Calculated properties

Pb3O2Br2 in C2/m, (001) surface plane by RPBE → N adsorption energy (RPBE) 3.96 eV
LaPd2Si2 in I4/mmm, (112) surface by the study of adsorption in HSE06+D4 (starting from r²SCAN's structures) → energy change on hydrogen adsorption using the HSE06 hybrid functional with Grimme's D4 dispersion -0.619 eV
Mg6Pb2Si in Immm by r²SCAN → B_0 47 GPa
Ba4Bi3 in I-43d, (100) surface plane by RPBE (remark: relaxed again to a volume 8% larger than its try's) → N adsorption energy (RPBE) 1.37 eV
Cu2MgGeTe4 in I-42m, (001) surface plane by r²SCAN+rVV10 → depth of the conduction band minimum below the vacuum level in semilocal DFT 4.27 eV, ionisation energy I at the semilocal level 4.76 eV
BeGeSb2 in I-42d, Se interstitial by the study of a defect (r²SCAN+rVV10, against HSE06's band edges) → formation energy of the defect with the Fermi level at mid-gap, under growth conditions that favour it 3.51 eV, interstitial formation energy at mid-gap (elemental reference) 1.62 eV
InGa7As8 in F-43m, (311) surface plane by r²SCAN → surface energy 0.84 J/m^2
SrCa3Ni in P-1 by r²SCAN+rVV10 (remark: the magnetic order is undecided) → maximum local magnetic moment 0.06 Bohr magnetons, spontaneous magnetization 0.01 T, absolute value of the spin polarization at E_F 5 %, energetic preference for ferromagnetism over the lowest-lying alternative ordering 2 meV per magnetic atom
Ti2RhAl in I4/mmm by r²SCAN → calculated density 6.11 g/cm³, formation energy ΔE_cp relative to the most competing phases 145 meV per atom, cohesive energy E_c 5.19 eV per atom, DOS at E_F 0.74 per eV per atom
MAX-phase niobium germanium carbide by r²SCAN → calculated density 7.82 g/cm³, formation energy ΔE_cp relative to the most competing phases -5 meV per atom, cohesive energy E_c 6.69 eV per atom, DOS at E_F 0.33 per eV per atom; vs measured: density = 7.7 g/cm³ (theoretical density from lattice parameters)
strontium bismuth tantalate in I4/mmm, (105) surface plane by r²SCAN → ionization potential (IP) 6.53 eV
Ag2ZnSiS4 in Pc by HSE → calculated direct gap E_g^dir 3.07 eV; vs measured: optical gap = 3.28 eV (at an unstated temperature, by diffuse reflectance spectroscopy)